Simulation summary

With hybrid DFT (HSE06), we obtain for Bi₂B₃N₃Te₄ (space group P321) a computed min. direct gap of 0.87 eV. Experimentally, GaP (wurtzite, P63mc) has a band gap of 2.13 eV (nanostructure, 4 K). With hybrid DFT (HSE06), we obtain for wurtzite GaP (space group P6₃mc) a computed min. direct gap of 2.17 eV. Calculations on NbBr₄ (space group C2/m) with hybrid DFT (HSE06) yield a computed min. direct gap of 1.82 eV. With hybrid DFT (HSE06), we obtain for CaGa2As2O7 (space group R32) a computed min. direct gap of 5.48 eV, a crystal density of 3.98 g/cm³ and a decomposition energy ΔE_d (compound minus competing phases) of 7 meV per atom. Calculations on K2BeF4 (space group Pnma) with hybrid DFT (HSE06) yield a computed min. direct gap of 9.63 eV. With hybrid DFT (HSE06), we obtain for MgHfCr₄Ga₂ (space group P4/mmm) a computed min. direct gap of 0.84 eV. Calculations on K₂Na₂BaSb₂ (space group R3m) with hybrid DFT (HSE06) yield a computed min. direct gap of 1.56 eV. With hybrid DFT (HSE06), we obtain for ScRhO3 (space group R3c) a computed min. direct gap of 3.10 eV. Calculations on ordered In₀.₅Al₀.₅As (space group R3m) with hybrid DFT (HSE06) yield a computed min. direct gap of 1.26 eV. With hybrid DFT (HSE06), we obtain for K₃Sc(BO₃)₂ (space group P3̄m1) a computed min. direct gap of 4.51 eV. With r2SCAN+U, we obtain for Li₂NiF₄ (space group I4/mmm) a computed min. direct gap of 5.19 eV. Calculations on RbAlCl4 (space group Fddd) with r2SCAN+rVV10 yield a computed min. direct gap of 6.03 eV.